Calculated properties

With r2SCAN meta-GGA, we obtain for La5Ni4Cu2In11 (Cmmm) a formation energy of -0.49 eV per atom.
Calculations on orthorhombic PbDy2S4 (Pnma) with HSE06 hybrid DFT yield a formation energy of -1.81 eV per atom.
Calculations on scheelite-type SrMoO4 with r2SCAN+rVV10 yield a formation energy of -2.82 eV per atom. As measured, it has a formation enthalpy of -1548 kJ/mol, or -2.674 eV/atom (powder, 298.15 K, solution calorimetry).
With HSE06 hybrid DFT, we obtain for MgBe2P2 (P-3m1) a formation energy of -0.57 eV per atom.
Calculations on FeB-type TiSi (Pnma) with r2SCAN meta-GGA yield a formation energy of -0.79 eV per atom. Experimentally, TiSi (Pnma) has a formation enthalpy of -145 kJ/mol (direct reaction calorimetry).
Calculations on trigonal Mg2B (P-3m1) with r2SCAN meta-GGA yield a formation energy of -0.08 eV per atom.
With r2SCAN meta-GGA, we obtain for tetragonal ScAl2 (I41/amd) a formation energy of -0.45 eV per atom. When ScAl2 (Fd-3m) is measured, the formation enthalpy is -141.6 kJ/mol (reaction calorimetry).
Calculations on NaGeTaO5 (C2/c) with r2SCAN meta-GGA yield a formation energy of -2.50 eV per atom.
With r2SCAN meta-GGA, we obtain for WFe2 (P63/mmc) a formation energy of 0.13 eV per atom.
With r2SCAN meta-GGA, we obtain for hexagonal Ca2NiIrI (P-6m2) a formation energy of -0.83 eV per atom.
With r2SCAN meta-GGA, we obtain for orthorhombic NaNb2O4 (Imm2) a formation energy of -2.53 eV per atom.
Calculations on orthorhombic Ca11Cd4In9 (Cmmm) with r2SCAN meta-GGA yield a formation energy of -0.49 eV per atom.